Computed values

| formula | space group | case | theory | remark | result | experimental value |
|---|---|---|---|---|---|---|
| wurtzite CdO | P6₃mc, No. 186 | ε_biax = +3% in the (11-20) plane, all other strains zero | PET-OMat-S (machine-learned potential) | without LO-TO splitting | highest-frequency Γ mode without LO–TO splitting 395 cm^-1 | unstrained CdO (rocksalt, Fm-3m): highest zone-centre phonon = 262 cm⁻¹ (infrared measurements) |
| WO₂ | P2₁/c, No. 14 | - | PBE | - | density 11.73 g/cm3; mean nearest-neighbor separation 2.038 Å; a 4.845 Å; cell length b 4.560 Å; c 5.743 Å; β (conventional cell) 105.5 degrees | density = 10.8 g/cm³, a = 4.86, c = 2.77 Å (distorted rutile, rutile-type subcell of distorted structure, on the paper's own axes) |
| TaNb₂N₃ | Immm, No. 71 | 2 GPa | r²SCAN | - | volume per atom 11 Å3/atom | - |
| Hf₄C₃N | R-3m, No. 166 | (11-20) in-plane biaxial strain of +2.4% | PET-OMat-S (machine-learned potential) | - | strain energy per atom 22.41 meV atom⁻¹; average in-plane normal stress (+ tensile, − compressive) 11.66 GPa | - |
| wurtzite ZnSe | - | (0001) in-plane biaxial strain of +2% | PET-MAD-S 1.6 (machine-learned potential) | - | strain energy per atom 6.803 meV atom⁻¹; average in-plane normal stress (+ tensile, − compressive) 2.341 GPa | - |
| CuAgTa2O6 | R32 | - | MS2 | doubtful: it includes the strain energy of another functional's geometry | ΔHf -1.9 eV/atom | - |
| LaB₆ | Pm-3m, No. 221 | - | PBEsol | without LO-TO splitting | highest-frequency Γ mode without LO–TO splitting 1294 cm^-1 | highest zone-centre phonon = 1258 cm⁻¹ (single crystal, A1g mode, highest of the Raman-active modes, Raman scattering) |
| NbSi₆C₅Ge₂ | R3m, No. 160 | - | SevenNet-0 (machine-learned potential) | doubtful: it includes the strain energy of another functional's geometry | ΔHf 0.1 eV/atom | - |
| TaVC₂ | P-6, No. 174 | - | r²SCAN | - | volume per atom 11 Å3/atom | - |
| CaSe₂ | I4/mmm, No. 139 | - | r²SCAN | - | hole eff. mass (directional harmonic avg.) 0.622 mₑ | - |
| AgCuAl₂ | P-6m2, No. 187 | (0001) in-plane biaxial strain of -1% | PET-MAD-S 1.6 (machine-learned potential) | - | volume per atom 15 Å3/atom | - |
| B1 LaS | - | 3 GPa | PBEsol | - | volume per atom 24 Å3/atom | LaS (Fm-3m) at ambient pressure: volume = 25.08 Å³/atom (diffraction) |
| WTaTe₄ | P-6m2, No. 187 | (0001) in-plane biaxial strain of +3% | LDA | - | electronic density of states near the Fermi level (within about 0.2 eV) 0.516 states/eV per atom | - |
| NiCr2O4 | Fd-3m | -1.5% uniaxial strain along [001] | LDA | - | electronic density of states near the Fermi level (within about 0.4 eV) 0.602 states/eV per atom; spin polarisation near the Fermi level 85.61 %; largest on-site spin moment 2.537 μB | unstrained NiCr2O4 (Fddd): ordered moment = 1.83 μB (for Ni, 2 K, neutron powder diffraction) |
| CsRbSiBrI₅ | Imm2, No. 44 | (001) in-plane biaxial strain of +0.8% | PBE | - | effective mass of electrons 0.38 mₑ | - |
| In₂TeSe | - | 2D slab | HSE06 | doubtful | VBM depth below vacuum 5.9 eV | - |